Calculated properties

sodium tetrathiovanadate (Na3VS4) (P-421c, No. 114) by r²SCAN+rVV10 → crystal density 2.41 g/cc, decomposition energy ΔE_d (compound minus competing phases) 19 meV/atom, cohesive energy per atom 3.80 eV per atom
Li3In (C2/m, No. 12) by DFT (PBE) → crystal density 3.03 g/cc, decomposition energy ΔE_d (compound minus competing phases) 3 meV/atom, cohesive energy per atom 2.04 eV per atom, DOS at the Fermi level 0.34 per eV per atom
K2NaCrF6 (Fm-3m) by r²SCAN+U → largest atom-resolved magnetic moment 2.40 μB, saturation magnetic polarisation J_s 0.25 T, energy of the lowest non-ferromagnetic order relative to the ferromagnetic state 0.0 meV per magnetic atom
NaCo2Se2 (P-3m1, No. 164) by DFT (r2SCAN) → E_f -0.49 eV per atom
Mg2In4GaSn (P4/mmm, No. 123) by DFT (PBE) → shear modulus 8 GPa, Young's modulus 21 GPa
Pd2CuCd (Fm-3m, No. 225) by DFT (r2SCAN) → theoretical electronic band gap 0.00 eV
BaHF3 (P21/m, No. 11) by r²SCAN+rVV10 → average volume per atom 13.7 A^3/atom
manganese(III) fluoride (MnF3) (R-3m, No. 166) by r²SCAN+U → average volume per atom 17.1 A^3/atom [measured: MnF3 (C2/c): volume = 12.55 Å³/atom (diffraction)]
Cu2O(SO4) (Fddd) by DFT (r2SCAN) → max. AM spin splitting 0.38 eV, average altermagnetic spin splitting 0.059 eV, E(lowest non-altermagnetic order) − E(lowest altermagnetic order) 6.8 meV per magnetic atom
TlW6Br9Cl4 (Imm2, No. 44) by DD-RSH-CAM with spin-orbit coupling → theoretical E_g^dir − E_g (DD-RSH-CAM) 0.07 eV
CdInV2O6 (Pmn21, No. 31) by DFT (r2SCAN) → total magnetic moment per atom 0.00 μ_B/atom
Na2TiO3 (C2/c, No. 15) by DFT (r2SCAN) → E_f -2.66 eV per atom [measured: Na2TiO3 (A): formation enthalpy = -1576.1 kJ/mol (298 K)]
Ca2PH (R-3m) by DD-r²SCANH → E_g^dir − E_g (DD-r2SCANH) 0.29 eV
NaCrCl3 (P21/c) by r²SCAN+rVV10 → total magnetic moment per atom 0.80 μ_B/atom
BiTe2O5Br (P4/mmm, No. 123) by r²SCAN+rVV10 → E_f -1.05 eV per atom
silica (SiO2) (I41/amd, No. 141) by DFT (r2SCAN) → crystal density 1.65 g/cc, decomposition energy ΔE_d (compound minus competing phases) 21 meV/atom, cohesive energy per atom 6.45 eV per atom [measured: SiO2 (amorphous, fused quartz glass): density = 2.2 g/cm³ (293 K); SiO2 (phase not stated): cohesive energy = 6.43 eV per atom (heats of formation)]
MgPdSi (Pnma) by DFT (r2SCAN) → E_f -0.55 eV per atom
bis(hydrazine)manganese(II) chloride (MnN4H8Cl2) (C2/m, No. 12) by r²SCAN+rVV10 → largest atom-resolved magnetic moment 4.26 μB, saturation magnetic polarisation J_s 0.00 T, energy of the lowest non-ferromagnetic order relative to the ferromagnetic state -1 meV per magnetic atom
CsCl-type HfCo by DFT (PBE) → average volume per atom 15.9 A^3/atom [measured: volume = 15.84 Å³/atom (diffraction)]
CuReN2 (P-6m2) by DFT (r2SCAN) → E_f -0.17 eV per atom
γ-Bi2MoO6 by r²SCAN+rVV10 → total magnetic moment per atom 0.00 μ_B/atom
DyPdPtIn (R-3m) by DFT (PBE) → crystal density 12.21 g/cc, DOS at the Fermi level 0.50 per eV per atom
copper monosulfide (CuS) (P-3m1, No. 164) by hybrid DFT (HSE06) → theoretical electronic band gap 0.00 eV
Cs2NaCuSe6 (C2, No. 5) by r²SCAN+rVV10 → crystal density 4.45 g/cc, cohesive energy per atom 2.99 eV per atom